Calculated properties

At the r2SCAN meta-GGA level, RaTiTeO₆ (space group P3̄1c) shows a r²SCAN bandgap excluding SOC of 2.87 eV. At the r2SCAN meta-GGA level, CaBr₂·H₂O (space group Pnma) shows a r²SCAN bandgap excluding SOC of 5.03 eV. At the r2SCAN meta-GGA level, Rb2PbZnO4 (space group I-4) shows a r²SCAN bandgap excluding SOC of 1.25 eV. At the r2SCAN meta-GGA level, sodium niobate (phase Q) shows a r²SCAN bandgap excluding SOC of 2.89 eV. In experiments on NaNbO3 (Pmc21), the optical gap is 3.52 eV (at an unstated temperature, from a diffuse-reflectance Tauc plot, on a powder). According to r2SCAN meta-GGA, Na₂Hf(BO₃)₂ (space group R3̄) has a r²SCAN bandgap excluding SOC of 5.49 eV. According to r2SCAN meta-GGA, cesium metaphosphate (CsPO₃) (space group P2₁/c) has a r²SCAN bandgap excluding SOC of 6.08 eV. At the r2SCAN meta-GGA level, Rb₂Na₂CeO₄ (space group C2/m) shows a r²SCAN bandgap excluding SOC of 2.59 eV. According to r2SCAN meta-GGA, CsRbZnSn (space group P21/m) has a r²SCAN bandgap excluding SOC of 0.65 eV. According to r2SCAN meta-GGA, HfTeSe (space group C2/m) has a r²SCAN bandgap excluding SOC of 0.09 eV. At the r2SCAN meta-GGA level, C₁₅H₇F₃N₂OS (space group P1̄) shows a r²SCAN bandgap excluding SOC of 2.91 eV. According to r2SCAN meta-GGA, Ba₅PtSe₄ (space group I4/mmm) has a r²SCAN bandgap excluding SOC of 1.70 eV. According to r2SCAN meta-GGA, Sr₄Al₆WO₁₆ (space group I4̄3m) has a r²SCAN bandgap excluding SOC of 4.17 eV. According to r2SCAN meta-GGA, C₁₅H₉F₅N₂O₂ (space group P1̄) has a r²SCAN bandgap excluding SOC of 3.36 eV. At the r2SCAN meta-GGA level, La₂OTe₂ (space group Ibam) shows a r²SCAN bandgap excluding SOC of 0.59 eV. According to r2SCAN meta-GGA, cesium hexachloroplumbate(IV) (Cs₂PbCl₆) (space group Fm3̄m) has a r²SCAN bandgap excluding SOC of 1.61 eV. According to r2SCAN meta-GGA, ordered Cs₀.₅K₀.₅CaAs (space group P4mm) has a r²SCAN bandgap excluding SOC of 1.75 eV. According to r2SCAN meta-GGA, Ba₂TeO₅ (space group C2) has a r²SCAN bandgap excluding SOC of 2.99 eV. According to r2SCAN meta-GGA, Rb2HfAs2S6 (space group P-3) has a r²SCAN bandgap excluding SOC of 2.10 eV. At the r2SCAN meta-GGA level, Cu2GeSe3 (space group Cmc21) shows a r²SCAN bandgap excluding SOC of 0.15 eV. In the lab, Cu2GeSe3 (diamond type) shows a band gap of 0.8 eV. According to r2SCAN meta-GGA, BaLaAlSe₄ (space group P2₁/m) has a r²SCAN bandgap excluding SOC of 1.70 eV. According to r2SCAN meta-GGA, K₂LiMgCl₅ (space group Cmc2₁) has a r²SCAN bandgap excluding SOC of 5.67 eV. At the r2SCAN meta-GGA level, K2LiTaO4 (space group I-4) shows a r²SCAN bandgap excluding SOC of 4.99 eV. At the r2SCAN meta-GGA level, K₂Hf₃OF₁₂ (space group R3̄m) shows a r²SCAN bandgap excluding SOC of 7.13 eV. At the r2SCAN meta-GGA level, Ca₄Bi₆O₁₃ (space group Amm2) shows a r²SCAN bandgap excluding SOC of 2.27 eV. As measured, it has a band gap of 2.82 eV (powder, diffuse reflectance). At the r2SCAN meta-GGA level, HS₂IO₈ (space group P2₁/c) shows a r²SCAN bandgap excluding SOC of 3.32 eV. According to r2SCAN meta-GGA, CaSb₂S₄ (space group C2) has a r²SCAN bandgap excluding SOC of 1.72 eV. At the r2SCAN meta-GGA level, CaScNpO₆ (space group P3̄1c) shows a r²SCAN bandgap excluding SOC of 1.40 eV. According to r2SCAN meta-GGA, LaZnF₅ (space group C2/c) has a r²SCAN bandgap excluding SOC of 5.88 eV. According to r2SCAN meta-GGA, RbK₂Sn₂Cl₇ (space group Imm2) has a r²SCAN bandgap excluding SOC of 2.60 eV. According to r2SCAN meta-GGA, RbMgScSe3 (space group P21/m) has a r²SCAN bandgap excluding SOC of 2.16 eV. According to r2SCAN meta-GGA, GeSi (space group P21) has a r²SCAN bandgap excluding SOC of 0.67 eV. Experiment gives Si0.5Ge0.5 (alloy, amorphous) an optical gap of 1.45 eV (film, hydrogenated a-Si,Ge:H, about 50 at.% Ge, glow discharge, Tauc plot). At the r2SCAN meta-GGA level, C17H20O2 (space group P-1) shows a r²SCAN bandgap excluding SOC of 3.08 eV.